Calculated properties

According to rev-vdW-DF2, Sn2CGe (P-6m2, no. 187) (remark: doubtful) has a ⟨v_F⟩ of 4.888 10⁵ m/s. According to PBEsol, EuPdCdHg (F-43m) (on the lattice of EuPdCdZn) has a near-Fermi-level density of states (DOS, window half-width ≈ 0.2 eV) of 1.284 states/eV per atom, a ⟨v_F⟩ of 2.821 10⁵ m/s, a spin polarization near E_F of 59.46 % and a largest local magnetic moment (spin contribution) of 6.465 μB. At the GW (G0W0@PBEsol) level, ScAlN2 (P3m1) (-3.6% uniaxial strain along [11-20]) shows a calculated minimum direct band gap of 4.467 eV. At the HSE06 level, YIn2GaO6 (R3, no. 146) (uniaxial strain ε = -2% along [1-100]) shows a calculated bandgap of 3.5 eV. According to PET-OMat-S (machine-learned potential), Cd3Zn3SeTe5 (Cm, no. 8) has an average volume per atom of 32 A^3/atom. At the PBE+D4 level, Al2PAs (R3m, no. 160) shows an incompressibility of 80 GPa. At the PET-OMat-S (machine-learned potential) level, SiGe5N8 (Cc) (-0.8% biaxial strain in the (001) plane) shows an elastic strain energy of 1.802 meV per atom and an average in-plane stress (σ_xx + σ_yy)/2 (tensile > 0) of -2.902 GPa. At the HSE06@PBE level, GeC3O8 (C2, no. 5) (ε_biax = +3% in the (001) plane) shows a calculated minimum direct band gap of 6.479 eV. According to SevenNet-l3i5 (machine-learned potential), Pb2ZrNbO6 (P4mm, no. 99) (ε_biax = -1.2% in the (001) plane) has an average volume per atom of 15 A^3/atom. At the MACE-MPA-0+D3(BJ) (machine-learned potential) level, GaB3N2P2 (Imm2) (+1.6% biaxial strain in the (010) plane, other dimensions held) (remark: doubtful: it relaxed to a cell whose proportions differ from the given one's by over 8%) shows a frequency of the lowest Γ-point optical mode (negative values denote imaginary frequencies) of -309.6 cm-1. According to r2SCAN, cubic KCaF3 has an incompressibility of 55 GPa. According to r2SCAN, FeMn2CSn (P4/mmm, no. 123) (at a pressure of 2 GPa) has a calculated bandgap of 0.0 eV. According to SevenNet-0 (machine-learned potential), Ti2V (P-6m2) has a frequency of the lowest Γ-point optical mode (negative values denote imaginary frequencies) of -93.72 cm-1. At the r2SCAN level, Cr2Sn2O7 (I4_1/amd, no. 141) shows a magnetic moment of 0.0 μ_B/atom. According to PBE, GaAl4Sb5 (Cm) (+2.4% biaxial strain in the (100) plane, other dimensions held) has a hole eff. mass (directional harmonic avg.) of 0.096 m0, an elastic strain energy of 12.10 meV per atom and an average in-plane stress (σ_xx + σ_yy)/2 (tensile > 0) of 2.550 GPa. At the PBE level, α-Si3N4 shows a calculated minimum direct band gap of 4.747 eV. In the lab, Si3N4 (P31c) shows an optical gap of 5.6 eV (powder, diffuse reflectance edge). At the PBEsol level, Ga4NPAs2 (P-42m) (Imm2 order with 100% unlike pairs) shows an energy relative to the Amm2 ordering of -18.74 meV per atom. According to PET-OMAD-S (machine-learned potential), TlLaAsCl (R3m, no. 160) has an elastic stiffness c44 of 6.63 GPa. According to MACE-MPA-0 (machine-learned potential), SrPbP (P-6m2, no. 187) has a formation energy of -0.4 eV atom⁻¹. At the revPBE level, TaN (P6_3/mmc, no. 194) shows a calculated bandgap of 0.0 eV. As measured, TaN (ε, hexagonal, P-62m) has a band gap of 0 eV (a metal, no gap). According to PET-OMat-S (machine-learned potential), Cs2MnFeS4 (Imm2, no. 44) (remark: not the ground state) has a formation energy of -0.9 eV atom⁻¹. At the PBE0@PBE level, InGa2Al3N6 (Cm) shows a calculated minimum direct band gap of 3.792 eV. At the PBEsol level, ZnSiN2 (R3m, no. 160) shows an average volume per atom of 10 A^3/atom. At the EAM (force field) level, Zr6Au2Cu (C2/m, no. 12) (remark: doubtful: it relaxed to a cell whose proportions differ from the given one's by over 8%; without LO-TO splitting) shows a highest phonon wavenumber at q = 0 (without LO–TO splitting) of 188 cm-1. At the r²SCAN+D3(BJ)-ATM+SOC level, InB5N6 (P3m1, no. 156) shows a formation energy of -0.6 eV atom⁻¹. At the WC level, bcc Fe (ε_biax = +3% in the (111) plane) shows a calculated bandgap of 0.0 eV. As measured, unstrained Fe (Im-3m) has a band gap of 0 eV (a metal, no gap). According to rigid-ion Morse (force field), MgZn5O6 (Cm, no. 8) (uniaxial strain ε = +3.6% along [001]) has an elastic strain energy of 5.205 meV per atom and a σ_uniaxial (tensile > 0) of 4.065 GPa. According to PBE, Hf3Co3Ni (R-3, no. 148) has a formation energy of -0.4 eV atom⁻¹. According to PET-OMat-S (machine-learned potential), MgMn6Ga3As3 (P-6m2, no. 187) has a Hill shear modulus of 72.66 GPa, a Young's modulus (Voigt–Reuss–Hill average) of 181.4 GPa, an elastic stiffness c11 of 245.6 GPa, an elastic stiffness c12 of 82.13 GPa, an elastic stiffness c13 of 49.74 GPa and an elastic stiffness c33 of 231.5 GPa. At the LDA level, Ru3Ge (Pm-3m, no. 221) shows an average volume per atom of 13 A^3/atom. According to PET-OMat-S+D3(BJ) (machine-learned potential), FeSi-type CoSi (ε_biax = -1.5% in the (001) plane) has an average volume per atom of 10 A^3/atom. According to HSE06, a 2D sheet of Bi2Se3 has a calculated minimum direct band gap of 1.789 eV.